| compound | space group | system | experiment | method | remark | result |
|---|---|---|---|---|---|---|
| CsBaPd6Si2 | P6/mmm | - | - | DFT (r2SCAN) | - | shear elastic modulus 8 GPa; Young's modulus (Y) 21 GPa |
| OsAsP | Pmn21 | - | - | an optimally tuned hybrid (PBE-based) | - | tuned short-range exact-exchange mixing parameter 7.9 %; spatial spread of the Wannier orbital on which the hybrid functional is tuned 2.64 Å² |
| MoPt2-type WPt2 | - | - | - | DFT (r2SCAN) | - | crystallographic density Dx 20.97 g cm⁻³; E_compound − E_competing phases -76 meV/atom; cohesive energy per atom 6.78 eV/atom; D(EF) 0.55 per eV per atom |
| LaCu3Ni4O12 | Im-3 | - | - | DFT (r2SCAN) | - | mean atomic volume 9.4 A^3/atom |
| Hf3Cu2Ag | P4/nmm | - | - | DFT (r2SCAN) | - | shear elastic modulus 37 GPa; Young's modulus (Y) 103 GPa |
| Fe2W3O12 | R-3 | - | - | r²SCAN+U | - | maximum local moment m_max 4.06 Bohr magnetons; volume magnetization μ0M 0.00 T; min(E_non-FM) − EFM -6 meV per magnetic atom |
| TiSn6O8 | F-43m | (110) face | - | r²SCAN+rVV10 | - | surface energy σ 0.46 J/m^2 |
| CsLaO2 | R-3m | (10-14) face | - | r²SCAN+rVV10 | - | surface energy σ 0.54 J/m^2 |
| Sr3WO6 | R-3 | - | - | DD-RSH-CAM with spin-orbit coupling | - | calculated minimum direct energy gap less the fundamental gap with the dielectric-dependent range-separated hybrid DD-RSH-CAM 0.00 eV |
| RaSiO3 | C2/c | N on O's site | - | the study of a defect (r²SCAN, along one configuration coordinate) | - | FWHM of the defect emission band at 300 K 0.75 eV; defect Huang-Rhys factor S 15.0 |
| Cs2La4Th2Ge5Se7 | P1 | (001) face | - | DFT (r2SCAN) | - | surface energy σ 0.21 J/m^2 |
| CsSrRuIr3Si2As2 | Pmm2 | - | - | DFT (r2SCAN) | - | shear elastic modulus 48 GPa; Young's modulus (Y) 117 GPa |
| Co2SiB2 | Immm | - | - | DFT (r2SCAN) | - | ΔHf -0.10 eV/atom |
| Ba3Ge4 | Immm | - | - | r²SCAN+rVV10 | - | mean specific surface energy of the Wulff polyhedron 0.49 J/m^2; flatness of the crystal's equilibrium form 1.12; elongation of the equilibrium crystal shape 1.29; equilibrium morphology sphericity 0.87; energy of formation for a particle 5 nanometres in size -0.541 eV/atom |
| Al3S4Cl | C2 | - | - | DFT (r2SCAN) | - | shear elastic modulus 14 GPa; Young's modulus (Y) 33 GPa |
| Ca3SiO | I41/a | - | Ca3SiO (Pnma): volume = 20.98 Å³/atom (diffraction) | r²SCAN+rVV10 | - | mean atomic volume 24.6 A^3/atom |
| Y3Pd | Pnma | (021) face | - | DFT (r2SCAN) | - | surface energy σ 1.13 J/m^2 |
| Ba5Ru8O24(O2)2 | C2/m | - | - | DFT (r2SCAN) | - | calculated band gap Eg 0.49 eV |
| ordered LiBaMgAlGe0.5Si0.5N4 | C2 | - | - | DFT (r2SCAN) | - | ΔHf -1.06 eV/atom |
| ordered WTe0.5SeS0.5 | P3m1 | - | - | hybrid DFT (HSE06) | - | calculated band gap Eg 1.14 eV |
| Ga32As31 | P-43m | (110) surface | - | PET-MAD, on structures that it relaxed and DFT didn't | on the Ga8As7 side of (110), next to As and Ga | dissociative adsorption energy of H2 with fragments on neighboring sites, relaxed and evaluated with a machine-learned potential -0.47 eV |
| AgVO4 | C2/c | - | - | r²SCAN+U | - | calculated smallest direct band-gap energy Eg,dir 0.99 eV |
| LaOBr | P4/nmm | - | - | PBEsol ΔSCF, scaled to measurement | - | predicted lowest Ce³⁺ 4f → 5d excitation energy 3.57 eV |
| NaSmS2 | I41/amd | - | - | r²SCAN+rVV10 | - | mean atomic volume 23.0 A^3/atom |
| CuSnI3 | R-3 | - | - | HSE06+D3 | - | ΔHf -0.38 eV/atom |
| Tl2SrO2 | R-3m | (0001) face | - | DFT (r2SCAN) | - | surface energy σ 0.03 J/m^2 |
| Sc2TaS6 | R-3 | - | - | r²SCAN+D4 | - | magnetic moment 0.00 μB/atom |
| NaMg6GaS8 | Fm-3m | - | - | derived from HSE06, and from the study of doping limits (r²SCAN, against HSE06's band edges) | - | separation of the n-type and p-type Fermi-level pinning energies 0.81 eV |
| Ruddlesden–Popper KLaTiO4 | - | - | volume = 14.20 Å³/atom (298 K, diffraction) | hybrid DFT (HSE06) | - | mean atomic volume 14.2 A^3/atom |
| Ni4TiGeRe4Te2O28 | P312 | - | - | r²SCAN+U+rVV10 | - | shear elastic modulus 39 GPa; Young's modulus (Y) 97 GPa |
| Hg2SiTe4 | I-4 | (112) face | - | r²SCAN+rVV10 | - | surface energy σ 0.42 J/m^2 |
| GdCu8Cd3InGe3Te4Se12 | Pm | - | - | r²SCAN+rVV10 | - | ΔHf -0.45 eV/atom |